Within SevenNet-0 (machine-learned potential), NiCo$_2$Fe (P4/mmm) ((001) biaxial strain, ε = +3.6%) is found to have a strain energy of 20.46 meV/atom and a mean in-plane stress σ$_∥$ (positive = tensile) of 6.451 GPa.

ReWS$_4$ (P$\bar{6}$m2) (constrained to the WReSe$_4$ lattice) was studied in rev-vdW-DF2, where its average nearest-neighbor distance equals 2.426 Å and its average distance from the S site to its 3 nearest neighbors equals 2.426 Å.

AuCo9In2 (Cmmm) (at 6 GPa) was studied in DFT-LDA, where its mean density of states in a window of roughly ±0.4 eV centred on E$_F$ equals 1.516 states/eV per atom, its spin polarisation in the vicinity of the Fermi level equals -71.22 % and its highest spin magnetic moment among all atomic sites equals 1.527 μB.

A two-dimensional (2D) nanosheet of GaTe was studied in HSE06@PBE, where its electron affinity χ equals 3.48 eV.

ordered W$_{0.5}$Mo$_{0.5}$N (Pmm2) (uniaxial [100] strain of -1.5%) was studied in r²SCAN, where its unit-cell edge length a equals 2.817 Å, its b-axis length equals 2.885 Å, its lattice constant c equals 4.980 Å, its density equals 12.63 g/cm^3, its average nearest-neighbor distance equals 2.169 Å and its smallest first-neighbour distance of molybdenum equals 2.175 Å.

Within GGA-PBE, MoTi$_3$N$_2$ (Imm2) (biaxially strained by -3% in the (001) plane, cell otherwise fixed) is found to have an average nearest-neighbor distance of 2.019 Å, a smallest first-neighbour distance of molybdenum of 2.028 Å and a distance from molybdenum to the furthest atom in its first coordination sphere of 2.071 Å.

BN (F$\bar{4}$3m) (uniaxial [111] strain of +3%) was studied in GFN1-xTB (tight binding), where its lowest Γ-point phonon frequency excluding acoustic modes (imaginary reported as negative) equals 926.4 cm-1.

Within GGA-PBEsol, Al$_2$RuBiS$_6$ (R3) (under 5 GPa pressure) is found to have a mean density of states in a window of roughly ±0.2 eV centred on E$_F$ of 0.464 states/eV per atom.

Within GGA-PBEsol, ordered Hf$_{0.75}$Zr$_{0.25}$O$_2$ (Pmm2) (uniaxially strained by +1% along [001], zero transverse strain) is found to have a conduction-band effective mass of 0.96 m_e.

NbCr$_3$O$_7$ (P$\bar{1}$) was studied in PBE+U, where its unit-cell edge length a equals 6.054 Å, its b-axis length equals 6.497 Å and its lattice constant c equals 6.885 Å.

Within GGA-PBEsol, NaKSeO$_4$ (P$\bar{3}$m1) is found to have a conduction-band effective mass of 0.53 m_e.

Within PET-OMat-S (machine-learned potential), NiKPS$_4$ (P4$_2$/mnm) ((001) biaxial strain, ε = +1%) is found to have a cell volume per atom of 28.4 Å^3/atom.

wurtzite InAs was studied in PBEsol+D3(BJ) (remark: without LO-TO splitting), where its highest-frequency Γ mode without LO–TO splitting equals 221 cm-1. Experiment gives InAs (P63mc) a highest zone-centre phonon of 217.2 cm⁻¹ (nanostructure, 78 K, Raman scattering).

Bi-IV (Cmce) (+1% biaxial strain in the (001) plane) was studied in GGA-PBE, where its cell volume per atom equals 33.1 Å^3/atom. In the lab, unstrained Bi (R-3m) shows a volume of 35.38 Å³/atom (diffraction).

Hf2TiS3Se3 (Cm) (-1.5% biaxial strain in the (001) plane) was studied in HSE, where its calculated E$_g$^dir equals 0.911 eV.

Al$_2$Mg$_3$N$_4$ (C2/c) ((010) biaxial strain, ε = -0.75%) was studied in PET-MAD-S 1.6 (machine-learned potential), where its strain energy equals 0.641 meV/atom and its mean in-plane stress σ$_∥$ (positive = tensile) equals -1.219 GPa.

Within PBEsol+U, ScFeLa$_2$O$_6$ (P4/mmm) (remark: doubtful) is found to have a highest spin magnetic moment among all atomic sites of 2.007 μB.

rhombohedral BiAgSe$_2$ ((10$\bar{1}$0) biaxial strain, ε = +0.8%) was studied in GGA-PBE, where its cell volume per atom equals 25.4 Å^3/atom. Measurements on unstrained BiAgSe2 (R-3m) find a volume of 24.77 Å³/atom (diffraction).

Ga$_6$AsSb$_5$ (Cm) was studied in r²SCAN, where its cell volume per atom equals 27.8 Å^3/atom.

Within GGA-PBE, Sr4ScNbO8 (C2/m) (-0.5% uniaxial strain along [010]) is found to have a cell volume per atom of 14.9 Å^3/atom.

Within PBE+D3, SrCaF$_2$I$_2$ (R$\bar{3}$m) is found to have a calculated E$_g$^dir of 3.961 eV.

CdHgSTe (P2) was studied in GGA-PBE, where its unit-cell edge length a equals 7.792 Å, its b-axis length equals 4.343 Å, its lattice constant c equals 10.03 Å, its density equals 6.943 g/cm^3, its average nearest-neighbor distance equals 2.639 Å and its angle between the a and c axes of the conventional cell equals 91.73 °.

NbTiO$_4$ (Cmmm) was studied in WC, where its cell volume per atom equals 11.1 Å^3/atom.

CaSr$_2$F$_6$ (Immm) was studied in GGA-PBEsol, where its conduction-band effective mass equals 0.52 m_e.

NbTaLi$_{16}$P$_8$O (R3) ((0001) biaxial strain, ε = +1.5%) was studied in HSE06@PBE, where its calculated E$_g$^dir equals 2.601 eV.

Within GGA-PBEsol, KBiO2 (R-3m) is found to have a G$_H$ of 39.79 GPa, a Young's modulus (Voigt–Reuss–Hill average) of 101.3 GPa, a C$_{11}$ of 145.5 GPa, a C$_{12}$ of 50.46 GPa and a C$_{13}$ of 43.06 GPa.

Within LAK, V$_2$WNbO$_8$ (Cmm2) is found to have a mean density of states in a window of roughly ±0.4 eV centred on E$_F$ of 0.187 states/eV per atom, a spin polarisation in the vicinity of the Fermi level of 29.65 % and a highest spin magnetic moment among all atomic sites of 1.675 μB.

Pb4HfZrSn2O12 (Amm2) (+1% biaxial strain in the (100) plane) was studied in HSE06@PBE, where its calculated bandgap equals 3.40 eV.

cubic PbCsCl$_3$ was studied in GGA-PBE, where its density equals 3.953 g/cm^3, its average nearest-neighbor distance equals 3.099 Å, its unit-cell edge length a equals 5.724 Å and its average distance from the Cl site to its 2 nearest neighbors equals 2.862 Å. Experiment gives it a density of 4.168 g/cm³ (cubic perovskite, 323 K, X-ray density) and a = 5.605 Å (perovskite, high-temperature form, above 47 C).

Sn$_8$AuPd (C222) was studied in DFT-LDA (remark: doubtful: it includes the strain energy of another functional's geometry), where its ΔH$_f$ equals -0.17 eV/atom.

TiSiC$_2$ (P3m1) (uniaxial [0001] strain of -1%) was studied in GW (G₀W₀@PBE) (remark: doubtful: the step to a band edge, which was taken from another method's bands, may not hold here), where its calculated bandgap equals 1.75 eV.

Within r²SCAN, Th2AsO2I (P4mm) (remark: without LO-TO splitting) is found to have a highest-frequency Γ mode without LO–TO splitting of 471 cm-1.